DFT results

- Co₃Ga₂SnGe (C2/c): DFT (PBEsol) (remark: doubtful: it relaxed to a cell whose proportions differ from the given one's by over 8%) average volume per atom 13.8 Å^3/atom
- Co₂Pd₂Ni (R3m): EAM (force field) average volume per atom 12.8 Å^3/atom
- AgAuNi₆In₂ (Cm): DFT (PBEsol) average volume per atom 13.6 Å^3/atom
- TiV₂C₂ (R3̄m): MACE-MPA-0 (machine-learned potential) average volume per atom 10.7 Å^3/atom
- Pb₃CdS₄ (Pm3̄m): DFT (r2SCAN) average volume per atom 25.2 Å^3/atom
- Sr3Rh4Zn2 (C2/m): PET-OMAD-S (machine-learned potential) average volume per atom 21.5 Å^3/atom
- Ta2WMo2 (Fmm2): EAM (force field) average volume per atom 16.5 Å^3/atom
- MgPt₃ (Pm3̄m): PET-MAD-S 1.6 (machine-learned potential) average volume per atom 15.2 Å^3/atom; vs experiment: MgPt3 (P4/mmm): volume = 14.00 Å³/atom (diffraction)
- InGaNSb (Pmn21): DFT (r2SCAN) average volume per atom 21.2 Å^3/atom
- BaSn2Te3 (Pmc21): hybrid DFT (HSE06) average volume per atom 35.9 Å^3/atom
- CeOsSi₃ (I4mm): DFT (PBEsol) average volume per atom 17.2 Å^3/atom
- Y2Pd6Sb3 (P-62m): DFT (PBEsol) average volume per atom 19.9 Å^3/atom
- La₄N₂O₃ (C2/m): MACE-MPA-0+D3(BJ) (machine-learned potential) average volume per atom 18.8 Å^3/atom
- TiSbSe (Immm): DFT (r2SCAN) average volume per atom 21.2 Å^3/atom
- V3Cr (Immm): DFT (PBEsol) average volume per atom 12.4 Å^3/atom
- Ba₃SiS₅ (P4̄3m): r²SCAN+D3(BJ) average volume per atom 31.1 Å^3/atom; vs experiment: Ba3SiS5 (Pnma): volume = 27.44 Å³/atom (diffraction)
- Pu4Se3S (Pm-3m): DFT (PBEsol) average volume per atom 23.3 Å^3/atom
- InAlBAs₃ (Pm): hybrid DFT (HSE06) average volume per atom 21.1 Å^3/atom
- CrNi₅ (P4/mmm): MEAM (force field) average volume per atom 11.1 Å^3/atom
- Ti₂MnIn (P4/mmm): DFT (PBEsol) average volume per atom 15.6 Å^3/atom
- ordered Mg₀.₂₅Cd₀.₇₅O (Cmmm): DFT (r2SCAN) average volume per atom 12.2 Å^3/atom
- HfTaNb₄B₈ (C2/m): PET-OMat-S (machine-learned potential) average volume per atom 10.7 Å^3/atom
- RhNiSi₄ (R3̄m): DFT (r2SCAN) average volume per atom 14.0 Å^3/atom
- PdAuNiSn₂ (P3m1): DFT (PBEsol) average volume per atom 17.9 Å^3/atom
- Pt₃Ir₂Co (Cmmm): N12 average volume per atom 14.1 Å^3/atom
- Cs2PbGeSb2 (Cm): DFT (PBEsol) average volume per atom 38.5 Å^3/atom
- Ga2Te5 (I4/m): PET-OMat-S (machine-learned potential) average volume per atom 33.9 Å^3/atom
- Ta₅Pd (P1̄): SevenNet-0 (machine-learned potential) average volume per atom 17.9 Å^3/atom
- melilite-type Be₂Y₂SiO₇: DFT (r2SCAN) average volume per atom 10.5 Å^3/atom; vs experiment: volume = 10.50 Å³/atom (diffraction)
- ordered InAs₀.₂₅Sb₀.₇₅ (I4̄2m): OFR2 average volume per atom 32.8 Å^3/atom
- ordered Pt₃Si₀.₇₅Ge₀.₂₅ (Cm): DFT (r2SCAN) average volume per atom 15.1 Å^3/atom
- Zr₃SnSi (Cmmm): MACE-MPA-0 (machine-learned potential) average volume per atom 20.8 Å^3/atom